Calculated properties

YTaN2O (space group Ima2) was studied in DSH+SOC, where its computed band gap equals 2.09 eV. As measured, YTaN2O (alloy, Pnma) has a band gap of 2.1 eV (diffuse reflectance).

Within DFT-HSE06, orthorhombic Al3 Fe1 Mn5 (space group Fmm2) is found to have a computed band gap of 0.00 eV.

tetragonal Ru2 V1 Zn1 (space group P4/mmm) (P = 8 GPa) was studied in DFT-HSE06, where its computed band gap equals 0.00 eV.

Within TASK, tetragonal Hg1 K2 Se4 Si1 (space group I-42m) is found to have a computed band gap of 2.63 eV.

Within DFT-HSE06, BaAg2SnS4 (space group I222) (-1.2% uniaxial strain along [010]) is found to have a computed band gap of 1.40 eV. Measurements on unstrained BaAg2SnS4 (I222) find a band gap of 1.77 eV (powder, UV-Vis-NIR diffuse reflectance).

Within DFT-r2SCAN, tetragonal Ag1 Al1 S2 (space group P-4m2) is found to have a computed band gap of 2.09 eV. Measurements on Ag1 Al1 S2 (I-42d) find a band gap of 3.13 eV (single crystal, room-temperature gap).

Within DFT (LDA), hexagonal Cu1 Ga1 Mn1 (space group P6_3/mmc) is found to have a computed band gap of 0.00 eV.

Within DFT-HSE06, orthorhombic Cu1 La1 (space group Cmcm) is found to have a computed band gap of 0.00 eV.